Calculated properties

PBE+D3(BJ) predicts that rhombohedral BiI3 (space group R-3) has a volume of 42 Å^3/atom. Experiment gives it a volume of 42.23 Å³/atom (diffraction). DFT (LDA) predicts that a sheet of CdCl2 (space group R-3m) (3 layers) has a theoretical band gap of 3.3 eV. In experiments on bulk CdCl2 (R-3m), the band gap is 6.4 eV (single crystal, near-normal-incidence reflectance). DFT-PBE gives the (110) surface of CrIrCoPb (space group F-43m) (6.7 Å film) (remark: doubtful) an average nearest-neighbour interatomic distance of 2.532 Å, a film thickness (nucleus to nucleus) of 5.603 Å and a min. internuclear distance of 2.341 Å. DFT-PBE predicts that ordered Ta<sub>0.5</sub>Nb<sub>0.5</sub>Te<sub>4</sub> (space group P422) has a shear modulus (VRH average) of 20.21 GPa, an isotropic Young's modulus in the Voigt–Reuss–Hill (VRH) scheme of 50.29 GPa, a maximum zone-centre vibrational frequency of the computational cell of 211.4 cm⁻¹, a mixing energy relative to NbTe<sub>4</sub> and TaTe<sub>4</sub> in the P4/mcc structure of -0.848 meV/atom, a Poisson's ratio (Voigt–Reuss–Hill average) of 0.244 and a longitudinal sound speed in the polycrystalline material of 2.907 km s⁻¹. SevenNet-l3i5 (machine-learned potential) gives InAlO<sub>3</sub> (space group R32) a formation energy from the elements of -2.2 eV per atom. PBE+D3(BJ) gives ordered Sb<sub>2</sub>S<sub>1.5</sub>Te<sub>1.5</sub> (space group P1) a theoretical largest energy gap near the Fermi level of 0.268 eV and a theoretical energy gap between occupied and unoccupied states of 0.268 eV. DFT-r2SCAN gives TiNb2TaC4 (space group P2/m) a density of states within about 0.4 eV of the Fermi energy of 0.320 states/eV per atom. PBE+D3(BJ) gives silver on the zinc site in CdZnSSe (space group R3m) (1 in 7) (remark: doubtful: it includes the strain energy of another functional's geometry) a ΔE<sub>sub</sub> of 1.7 eV. DFT-r2SCAN predicts that a neutral vacant platinum site in PtPdTe<sub>2</sub>Se<sub>2</sub> (space group Pm) (24-atom cell) has a density of states within about 0.4 eV of the Fermi energy of 0.415 states/eV per atom. revPBE+D3(BJ) predicts that MgCd<sub>2</sub>ZnS<sub>4</sub> (11-20) (space group P3m1) (8.0 Å film) has a valence band maximum below the vacuum level of 6.1 eV. DFT-r2SCAN gives ordered Sc<sub>0.8</sub>In<sub>0.2</sub>N (110) (space group I4/mmm) (9.0 Å film) a surface energy γ of 1.2 J/m^2. SevenNet-l3i5 (machine-learned potential) predicts that a two-dimensional structure of Hf<sub>4</sub>S<sub>4</sub>TeSe<sub>3</sub> has a formation energy from the elements of -1.4 eV per atom. DFT-PBEsol gives the (11-20) surface of GaAlNP (space group P3m1) (7.0 Å film) a surface energy γ of 0.5 J/m^2. WC gives ordered Sn<sub>0.5</sub>Si<sub>0.5</sub>O<sub>2</sub> (010) (space group Cmmm) (12.9 Å film) a valence band maximum below the vacuum level of 7.3 eV. DFT (LDA) gives a neutral vacant tungsten site (next to 3 C and 3 N) in NbW<sub>2</sub>C<sub>2</sub>N (space group P3m1) (24-atom cell) a density of states within about 0.4 eV of the Fermi energy of 0.372 states/eV per atom. DFT-PBEsol gives ReRu (11-20) (space group R-3m) (5.4 Å film) a theoretical band gap of 0.0 eV. PBE+D3 predicts that Ba4SrCdO6 (space group Pmmm) has a formation energy from the elements of -2.6 eV per atom. DFT-PBEsol gives body-centered cubic K (111) (7.5 Å film) an average nearest-neighbour interatomic distance of 4.430 Å, a film thickness (nucleus to nucleus) of 5.954 Å and a min. internuclear distance of 4.425 Å. DFT-PBEsol predicts that PtCuAl<sub>4</sub> (space group R-3m) (remark: without LO-TO splitting) has a maximum zone-center phonon frequency (no LO-TO splitting) of 299 cm⁻¹. DFT (LDA) predicts that the (11-20) surface of ScTaC2 (space group R-3m) (9.5 Å film) has a density of states within about 0.2 eV of the Fermi energy of 0.304 states/eV per atom. DFT-r2SCAN gives Sr<sub>3</sub>Ca<sub>5</sub>In<sub>2</sub>Bi<sub>2</sub> (space group Fmm2) a mean separation ⟨d⟩ between strontium and its 12 closest neighbors of 3.851 Å. r2SCAN+rVV10 predicts that CaPbTi<sub>2</sub>O<sub>5</sub>S (space group Amm2) has a volume of 15 Å^3/atom. MS2 gives hafnium on the indium site (site 1 of 2) in ordered In<sub>0.5</sub>Ga<sub>0.5</sub>P (space group Cm) (16.7% Hf) (remark: doubtful) a net μ<sub>spin</sub> per cell of 0.906 μB and a highest spin moment of any atom of 0.332 μB. DFT (LDA) gives a neutral copper interstitial defect in InN (36-atom cell) a theoretical energy gap between occupied and unoccupied states of 0.000 eV. DFT-PBE gives ZrSiC<sub>2</sub> (11-20) (space group R3m) (6.6 Å film) a theoretical band gap of 0.7 eV. DFT-HSE06 predicts that a two-dimensional structure of ordered W<sub>0.25</sub>Mo<sub>0.75</sub>S<sub>2</sub> (space group Cm) (2 layers) has a theoretical smallest direct gap of 2.121 eV. DFT (LDA) predicts that SbAs (space group R3m) has a density of states within about 0.4 eV of the Fermi energy of 0.179 states/eV per atom. DFT (LDA) gives the (110) surface of zinc-blende ZnS (space group F-43m) (11.4 Å film) a valence band maximum below the vacuum level of 6.1 eV. As measured, it has an ionisation energy of 7.5 eV ((110) face, photoemission). DFT-r2SCAN gives a neutral vacant indium site in ordered In<sub>0.25</sub>Ga<sub>0.75</sub>N (space group P3m1) (32-atom cell) a highest spin moment of any atom of 0.510 μB. DFT-PBEsol predicts that ordered W<sub>0.5</sub>Mo<sub>0.5</sub>Si<sub>2</sub> (100) (space group C2/m) (3.9 Å film) has a workfunction of 4.5 eV. DFT-PBEsol gives Cr3MnGaAl (space group P4mm) a formation energy from the elements of -0.1 eV per atom. AM05 gives TiMo<sub>7</sub> (space group Cmmm) a density of states within about 0.4 eV of the Fermi energy of 0.544 states/eV per atom.